With PBEsol, we obtain for tetragonal MgZn2O3 (I-4m2) (under an applied pressure of 2 GPa) (remark: without LO-TO splitting) a highest zone-center phonon of 589 cm⁻¹.

With PBEsol, we obtain for tetragonal Be2GeSiP4 (I-4) (remark: without LO-TO splitting) a highest zone-center phonon of 616 cm⁻¹.

With PBEsol, we obtain for orthorhombic Y2Pt2Ni (Immm) (remark: without LO-TO splitting) a highest zone-center phonon of 238 cm⁻¹.

With HISS, we obtain for monoclinic Y2C3N6 (C2/m) (under biaxial strain of -3% in the (001) plane) (remark: without LO-TO splitting) a highest zone-center phonon of 2195 cm⁻¹.

With r²SCAN, we obtain for GaAlBSb3 (C2221) (remark: without LO-TO splitting) a highest zone-center phonon of 523 cm⁻¹.

Calculations on cubic MgZrPtAg (F-43m) with EAM (force field) (remark: without LO-TO splitting) yield a highest zone-center phonon of 299 cm⁻¹.

Calculations on rhombohedral TlAlNAs (R3m) with r²SCAN (remark: without LO-TO splitting) yield a highest zone-center phonon of 816 cm⁻¹.

With PBEsol, we obtain for monoclinic CuNiGe3O8 (Cm) (under biaxial strain of -0.75% in the (100) plane) (remark: without LO-TO splitting) a highest zone-center phonon of 714 cm⁻¹.

With PBEsol, we obtain for tetragonal CaScTaAu2 (I-4m2) (remark: without LO-TO splitting) a highest zone-center phonon of 234 cm⁻¹.

With r²SCAN, we obtain for Rb3K3OSe2 (Fmm2) (on the lattice of Rb3K3OTe2) (remark: without LO-TO splitting) a highest zone-center phonon of 324 cm⁻¹.

Calculations on trigonal Mg2SiO4 (P-3m1) with r2SCAN+D3(BJ)-ATM (remark: without LO-TO splitting) yield a highest zone-center phonon of 989 cm⁻¹. In the lab, Mg2SiO4 (Fd-3m) shows a highest zone-centre phonon of 834 cm⁻¹ (Raman).

Calculations on rhombohedral B5As2P3 (R3m) with GFN1-xTB (tight binding) (remark: without LO-TO splitting) yield a highest zone-center phonon of 772 cm⁻¹.

With HSE06, we obtain for tetragonal Zn4NiAu (P4/mmm) (cell parameters taken from Pt4NiAu) (remark: without LO-TO splitting) a highest zone-center phonon of 205 cm⁻¹.

With HSE06, we obtain for cubic HfIr3 (Pm-3m) (remark: without LO-TO splitting) a highest zone-center phonon of 179 cm⁻¹.

Calculations on tetragonal NiCu4 (I4/m) (ε_biax = +2.4% in the (001) plane, all other strains zero) with r²SCAN (remark: without LO-TO splitting) yield a highest zone-center phonon of 220 cm⁻¹.

Calculations on rhombohedral Sb3Se2 (R-3m) (under biaxial strain of -1.2% in the (0001) plane) with LDA (remark: without LO-TO splitting) yield a highest zone-center phonon of 179 cm⁻¹.